A sheet of PtSSe in P3m1 (2 layers) was studied in DFT (PBEsol) (remark: doubtful), where its electron affinity (EA) equals 4.30 eV.

Within DFT (PBE), a 2D sheet of YCl3 in C2/m, no. 12 (1 ML) is found to have a valence band maximum below the vacuum level of 8.35 eV.

the SnTiPb2O6(010) surface in Amm2, no. 38 (d_slab = 16.0 Å) was studied in DFT-LDA, where its electron affinity (EA) equals 3.74 eV.

The (110) surface of Cd3SeS2 in Cmc21 (12.6 Å film) was studied in DFT-LDA, where its electron affinity (EA) equals 4.70 eV.

When BiLi3 (Fm-3m) is measured, the band gap is 0.7 eV (thermal gap). Within DFT (PBEsol), cubic BiLi3 is found to have a calculated max. energy gap near EF of 0.362 eV and a calculated E_LUMO − E_HOMO of 0.362 eV.

Within r2SCAN meta-GGA, Al2Hf6CN in C2/m, no. 12 is found to have a cell volume per atom of 17.0 A^3/atom.

ordered Na0.75Li0.25H in Pm-3m, no. 221 was studied in r2SCAN meta-GGA, where its electron band mass equals 0.63 m_0.

When undoped SbSeI (Pnma) is measured, the band gap is 1.71 eV. Within PBEsol+D3(BJ), sulfur on the selenium site in SbSeI in P21/c, no. 14 (1 out of 12) is found to have a calculated max. energy gap near EF of 1.205 eV and a calculated E_LUMO − E_HOMO of 1.205 eV.

Within DFT (PBEsol), ordered Mg0.5Zn0.5O in R-3m, no. 166 is found to have a cell volume per atom of 9.5 A^3/atom.

Silver on the cadmium site (site 2 of 2) in Zn3Cd2MgO6 in P3m1, no. 156 (1 out of 6) was studied in DFT (PBE) (remark: doubtful: the moment doesn't fit the electron count, so bands are partly filled on this k-mesh), where its total spin magnetic moment of the cell equals 0.821 μ_B and its maximum spin magnetic moment on a single atom equals 0.231 μ_B.

the PbCd(11-20) surface in R-3m, no. 166 (d_slab = 6.8 Å) was studied in DFT-LDA, where its vacuum work function equals 3.99 eV.

Within rev-vdW-DF2, ordered Si0.5Sn0.25Ge0.25 in P-4m2, no. 115 is found to have a cell volume per atom of 25.0 A^3/atom.